| Formula | Symmetry | Case | Theory | Remark | Result | experimental value |
|---|---|---|---|---|---|---|
| magnesium indium oxide Mg2In2O5 | Pbam | - | DFT-HSE06 | - | calculated band gap Eg 3.25 eV | - |
| Y12O12(CN2)4TeSe | P21/m | - | DFT-r2SCAN | - | ρ 4.72 g/cm³; formation energy with respect to competing phases 23 meV/atom; E_coh per atom 6.76 eV/atom | - |
| titanium nitride Ti3N2 | C2/m | - | DFT-r2SCAN | - | G 106 GPa; modulus of elasticity 273 GPa | - |
| dysprosium copper sulfide Dy4Cu6S9 | P-3m1 | (0001) surface | DFT-r2SCAN | 4f levels left out | VBM depth below vacuum 5.02 eV | - |
| thallium zirconium oxide Tl2Zr2O7 | Fd-3m | - | DFT-r2SCAN | - | calculated band gap Eg 0.00 eV | - |
| scandium rhodium sulfide Sc3RhS6 | R3 | - | r²SCAN+rVV10 | - | magnetic moment 0.00 μ_B/atom | - |
| Cs3SeS4 | P1 | - | r²SCAN+rVV10 | - | Wulff shape elongation 1.1; Wulff shape flatness 1.07; largest {hkl} Wulff area fraction 15 %; ECS sphericity 0.94 | - |
| Lu2Y2C3 | C2 | - | DFT-HSE06 | - | calculated minimum direct energy gap 1.12 eV; calculated fundamental gap including spin–orbit effects 1.11 eV | - |
| Sr3Al10Si2 | I4/mmm | (118) surface | DFT-r2SCAN | - | surface formation energy 0.79 J/m^2 | - |
| double perovskite tricalcium tungstate | - | - | DFT-HSE06 | - | calculated band gap Eg 4.72 eV | band gap 3.6 eV (powder, diffuse reflectance) |
| strontium beryllium silicide Sr2BeSi | R3m | - | DFT-r2SCAN | - | magnetic moment 0.02 μ_B/atom | - |
| lanthanum rhodium carbide LaRhC2 | P41 | - | DFT-r2SCAN | - | ρ 7.27 g/cm³; E_coh per atom 6.60 eV/atom; electronic density of states at the Fermi level N(EF) 0.063 per eV per atom | - |
| NiCo3As4HTe4 | P1 | no spin | DFT-r2SCAN | - | average volume per atom 17.3 A^3/atom | - |
| Ca2Mg3ZnAs2P2 | Pm | - | DFT-HSE06 | - | calculated band gap Eg 1.78 eV | - |
| iron boride FeB3 | C2/m | - | DFT-r2SCAN | the magnetic order is undecided | magnetic moment 0.00 μ_B/atom | - |
| sodium aluminum selenide NaAlSe2 | Cc | - | DFT-r2SCAN | - | E_f -1.23 eV/atom | - |
| gamma-SrRh2As2 | - | - | DFT-r2SCAN | - | magnetic moment 0.00 μ_B/atom | - |
| CsB2C4N | P3 | - | r²SCAN+rVV10 | - | average volume per atom 14.7 A^3/atom | - |
| calcium palladium telluride CaPdTe | F-43m | - | r²SCAN+rVV10 | - | bulk modulus B0 70 GPa | - |
| cesium mercury carbide Cs2Hg3C22 | P-1 | - | DFT-r2SCAN | - | average volume per atom 14.2 A^3/atom | - |
| Cs16Li16Co7O28(BO3)F | P1 | - | r²SCAN+U | the magnetic order is undecided | magnetic moment 0.07 μ_B/atom | - |
| VSbO5 | P41212 | neutral O vacancy, O-rich | DFT-r2SCAN | - | formation energy 2.76 eV | - |
| potassium bismuth niobium oxide K12BiNb3O16 | R3m | neutral O monovacancy | DFT-r2SCAN | - | net magnetic moment of the vacancy supercell relative to the pristine supercell 0.00 μB | - |
| indium gallium telluride InGa2Te3 | C2/m | - | DFT-HSE06 | - | calculated minimum direct energy gap 1.86 eV | - |